DFT results

At the HSE06 level, LaSb₂O₄I (space group P4/mmm, No. 123) shows a calculated VBM–CBM gap of 1.32 eV.

At the HISS level, NbScCaBaO₆ (space group F4̄3m, No. 216) shows a calculated VBM–CBM gap of 5.02 eV.

According to MS-B86bl, Cr3Si-type PtTi₃ (+2% isotropic strain within the (111) plane) has a density of electronic states g(E) within roughly 0.2 eV on either side of the Fermi level of 1.212 states/eV per atom, an elastic strain energy of 7.698 meV/atom and a mean in-plane stress σ∥ (positive = tensile) of 4.278 GPa.

According to LDA, SnZr₂ (space group I4/mmm, No. 139) has a formation energy from the elements of -0.50 eV/atom.

According to HSE06, Zr2TiCu (space group P4/mmm) has a V/N of 18.8 Å^3/atom.

At the PET-OMAD-S+D3(BJ) (machine-learned potential) level, KCsSe (space group P4/nmm, No. 129) shows a V/N of 35.6 Å^3/atom.

At the PET-OMat-S (machine-learned potential) level, Al₂In₃As₅ (space group I4̄m2, No. 119) shows a formation energy from the elements of -0.31 eV/atom.

At the PBEsol level, MgYZr2C (space group P4/mmm) shows a formation energy from the elements of -0.29 eV/atom.

At the r2SCAN level, Al₃Ga₃B₂P₈ (space group R3m, No. 160) shows an a-axis lattice constant of 3.711 angstrom, a cell length c of 73.41 angstrom, a density of 3.183 g/cm³ and a mean nearest-neighbour (NN) spacing of 2.218 angstrom.

At the r2SCAN level, PtCs₂P₂ (space group Cmcm, No. 63) shows a V/N of 32.3 Å^3/atom.

At the PET-OMat-S+D3(BJ) (machine-learned potential) level, W2MoS6 (space group Cm) (+2.4% biaxial strain in the (001) plane, other dimensions held) (remark: without LO-TO splitting) shows a highest-frequency Γ mode without LO–TO splitting of 436 cm⁻¹.

According to r2SCAN, 2H-CuYO₂ (space group P6₃/mmc, No. 194) has a lowest zone-centre optic mode frequency (negative when imaginary) of 38.44 cm⁻¹, a mean κ_lat (T = 300 K) of 21.05 W/(m K), a κL (⊥ c, 300 K) of 18.61 W/(m K) and a κl,avg (300 K, no isotope scattering) of 21.38 W/(m K).

According to r2SCAN, MgCaCs₂As₂ (space group P4̄m2, No. 115) has a formation energy from the elements of -0.94 eV/atom.

At the PBEsol level, AgAlSe2 (space group P-4m2) shows a V/N of 24.1 Å^3/atom. Measurements on AgAlSe2 (I-42d) find a volume of 23.83 Å³/atom (diffraction).

According to HISS, Sn₂GePb₉ (space group P3m1, No. 156) has a calculated VBM–CBM gap of 0.00 eV.

According to PBEsol+D3(BJ), TiSe (space group P63/mmc) (-0.5% uniaxial strain along [0001]) has a density of electronic states g(E) within roughly 0.2 eV on either side of the Fermi level of 0.511 states/eV per atom, a Fermi-surface average of vF of 2.567 10⁵ m/s, an elastic strain energy of 0.272 meV/atom and a uniaxial stress (tension positive) of -1.124 GPa.

According to r2SCAN, Zn₃CdRh₂ (space group Cmmm, No. 65) has a density of 9.863 g/cm³, a mean nearest-neighbour (NN) spacing of 2.620 angstrom, an a-axis lattice constant of 4.070 angstrom, a lattice parameter b of 12.15 angstrom, a cell length c of 3.502 angstrom and an average of the 14 shortest interatomic distances from the Cd site of 2.873 angstrom.

At the r2SCAN level, barium hexafluoroplumbate (BaPbF₆) (space group R3̄m, No. 166) (remark: without LO-TO splitting) shows a highest-frequency Γ mode without LO–TO splitting of 531 cm⁻¹.

According to PBEsol, Al₅Pt₄Rh (space group P4/mmm, No. 123) has a calculated VBM–CBM gap of 0.00 eV.

According to PET-OMAD-S (machine-learned potential), BiAlZnS (space group R3m, No. 160) has a lowest zone-centre optic mode frequency (negative when imaginary) of 47.10 cm⁻¹.

According to r2SCAN, AcBr₂I (space group Cmcm, No. 63) (uniaxial strain ∥ [010]: +1%) has a calculated Eg^dir of 3.453 eV.

According to HSE06, WCo2 (space group Cmcm) has a calculated VBM–CBM gap of 0.00 eV.

According to r2SCAN, Ag₃CrSe₄ (space group P4̄3m, No. 215) (remark: without LO-TO splitting) has a highest-frequency Γ mode without LO–TO splitting of 286 cm⁻¹.

At the r2SCAN+D3(BJ)-ATM level, 2H-CuScO₂ (space group P6₃/mmc, No. 194) (uniaxial strain ∥ [11̄00]: -1%) shows a lowest zone-centre optic mode frequency (negative when imaginary) of 50.90 cm⁻¹, an average high-frequency dielectric constant of 5.535 and a direction-averaged n(0) of 2.353.

At the PBEsol level, Cu₅Pd₃ (space group Cmmm, No. 65) (uniaxial strain ∥ [001]: +1.6%) (remark: without LO-TO splitting) shows a highest-frequency Γ mode without LO–TO splitting of 250 cm⁻¹.

At the r2SCAN level, B4N3P (space group Pm) shows a mh* (harmonic average over directions) of 0.299 m_e.

At the DD-PBE0 level, VNaCl₆ (space group R3̄, No. 148) shows a calculated VBM–CBM gap of 2.52 eV.

At the MACE-MPA-0 (machine-learned potential) level, W₃V (space group P4/mmm, No. 123) (remark: without LO-TO splitting) shows a highest-frequency Γ mode without LO–TO splitting of 268 cm⁻¹.

At the BEEF-vdW level, VAl₃O₄Cl₄ (space group Fmm2, No. 42) shows a total magnetic moment per atom of 0.17 μB per atom.

According to HSEsol, CsCl-type AlPd (sheared by +1.12% between the [110] and [001] axes) has a density of electronic states g(E) within roughly 0.2 eV on either side of the Fermi level of 0.255 states/eV per atom, a Fermi-surface average of vF of 12.77 10⁵ m/s, an elastic strain energy of 0.492 meV/atom and a stress in shear of 0.921 GPa.

At the BEEF-vdW level, In₂YKCl₆ (space group R3, No. 146) shows a calculated VBM–CBM gap of 3.96 eV.

According to r2SCAN+rVV10, SnAlTe₃ (space group P3̄1m, No. 162) (under biaxial strain of +2% in the (0001) plane, other dimensions fixed) has a lowest zone-centre optic mode frequency (negative when imaginary) of 35.12 cm⁻¹.